| Crystal | Symmetry | System | Method | Remark | Result | experiment |
|---|---|---|---|---|---|---|
| Cd3GeS3Te | Amm2 | - | DD-r2SCANH | - | calculated direct band gap 2.218 eV | - |
| Hf2 Pt1 Si2 | C2/m | - | r2SCAN+rVV10 | doubtful: it includes the strain energy of another functional's geometry | ΔEf -1.01 eV/atom | - |
| Ir1 Li1 Sn1 Zr1 | F4̄3m | - | DFT-PBEsol | - | ρ_calc 10.28 g/cc; avg. NN distance rNN 2.779 Å; lattice parameter along the a axis 6.418 Å; average Zr-site bond length (8 nearest neighbors) 2.779 Å | - |
| WZnAl2 | I-4m2 | - | DFT (LDA) | - | electronic DOS in a window of about ±0.2 eV centered on the Fermi energy 0.139 states/eV per atom | - |
| Bi1 S3 Sc1 | R3c | +1% biaxial strain in the (0001) plane | DFT-PBEsol | - | strain energy 1.441 meV/atom; average in-plane stress (tensile positive) 1.025 GPa | - |
| 1T-titanium diselenide | - | - | RPA@r2SCAN | - | ΔEf -1.21 eV/atom | - |
| Ga2Al2BAs5 | R3m | - | hybrid DFT (HSE06) | - | calculated bandgap 0.91 eV | - |
| CaIrO3-type aluminum oxide | Cmcm | at 6 GPa | DFT-PBEsol | - | conduction-band effective mass 0.37 m0 | - |
| CoAg7 | I4/mmm | - | hybrid DFT (HSE06) | - | volume 17.2 Å³ per atom | - |
| Co2 Fe1 Mn1 Pd8 | P3̄1m | - | HISS | - | calculated bandgap 0.00 eV | - |
| Al2 Cu1 Ni1 | Imm2 | +1% biaxial strain in the (001) plane | DFT (r2SCAN) | - | volume 12.8 Å³ per atom | - |
| Bi2 Cs3 K2 Rb1 | P3m1 | - | DFT-PBEsol | - | calculated bandgap 0.00 eV | - |
| Al1 Mo5 Ni6 | Immm | - | DFT-PBEsol | - | ρ_calc 9.394 g/cc; avg. NN distance rNN 2.566 Å; lattice parameter along the a axis 3.695 Å; b 7.429 Å; lattice constant c 11.06 Å; average Mo-site bond length (12 nearest neighbors) 2.618 Å | - |
| Al5N3As2 | R3m | - | LDA (VWN) | - | electronic DOS in a window of about ±0.2 eV centered on the Fermi energy 0.260 states/eV per atom | - |
| Cr3 Cu2 S8 Ta1 | R3̄m | - | DFT (r2SCAN) | not the ground state | bulk modulus B0 98 GPa | - |
| Co2 Pt1 | C2/m | no spin | MS-PBEl | - | electronic DOS in a window of about ±0.4 eV centered on the Fermi energy 1.852 states/eV per atom | - |
| C₂H₆O₆ | P2₁/c | at 1.5 GPa | optPBE-vdW | - | volume 7.9 Å³ per atom | C2H6O6 (P21/c) at ambient pressure: volume = 8.73 Å³/atom (100 K, diffraction) |
| Pt10 Ta1 Ti1 | Pmmm | - | WC | - | electronic DOS in a window of about ±0.4 eV centered on the Fermi energy 0.752 states/eV per atom | - |
| Al2 Co3 Nb3 | R32 | - | N12 | - | volume 14.0 Å³ per atom | - |
| Bi1 Co2 Cu2 In2 Sb1 | P1 | - | hybrid DFT (HSE06) | - | calculated bandgap 0.00 eV | - |
| As4 Ca1 Ni1 Pd1 Sr1 | P1 | -0.5% uniaxial strain along [100] | MACE-MPA-0 (machine-learned potential) | - | volume 20.7 Å³ per atom | - |
| Ta5Mo | Cmmm | - | MACE-MPA-0 (machine-learned potential) | - | G_VRH 51.93 GPa; VRH Young's modulus 144.9 GPa; Poisson's ratio (Voigt–Reuss–Hill average) 0.395; aggregate compressional wave velocity VP 4.375 km s⁻¹; polycrystalline shear wave velocity 1.825 km s⁻¹; Debye temperature from elastic constants 235.6 K | - |
| Pb1 S3 Se2 Zn4 | R3m | - | DFT-PBEsol | - | volume 22.9 Å³ per atom | - |
| Ir8 Ni1 | I4/mmm | - | DFT-PBEsol | without LO-TO splitting | top zone-centre optical mode 204 cm-1 | - |